Simulation summary

Crystal, Symmetry, System, Method, Atomic volume [Å^3/atom], measured
CrTiCN, Cm, +3.6% uniaxial strain parallel to [010], LAK, 9.9, -
barium erbium iron oxide BaErFe₄O₇, P1, -, PBE+U, 14.3, -
As, Pm3̄m, -, DFT-r2SCAN, 19.8, "As (R-3m): volume = 21.52 Å³/atom (299 K, diffraction)"
barium tin titanium oxide Ba₂SnTiO₆, P4/mmm, -, MACE-MPA-0 (machine-learned potential), 13.8, -